EAM (force field) run on Co3Cu4Pt (P3m1) finished: volume per atom = 11.8 Å3/atom
PBE+D3(BJ) run on Bi1 Sb1 Se1 Te2 (Cm) finished: volume per atom = 30.8 Å3/atom
CHGNet 0.3.0 (machine-learned potential) run on ZnO (P42/mnm) finished: volume per atom = 12.9 Å3/atom [experimental value: ZnO (P63mc): volume 11.90 Å³/atom (293 K, diffraction)]
PBEsol run on Pb2ZrTiO6 (P4mm) finished: volume per atom = 13.4 Å3/atom
PBE run on S1 Se1 Zn2 (P3m1), +2% biaxial strain in the (0001) plane finished: volume per atom = 22.4 Å3/atom
LDA run on Ga1 Sb1 finished: volume per atom = 27.8 Å3/atom
PET-OMat-S+D3(BJ) (machine-learned potential) run on Li4TiO4 (Cmcm) finished: volume per atom = 9.7 Å3/atom
rigid-ion Morse (force field) run on stishovite (SiO2) (P4_2/mnm) finished: volume per atom = 8.4 Å3/atom [experimental value: volume 7.75 Å³/atom (diffraction)]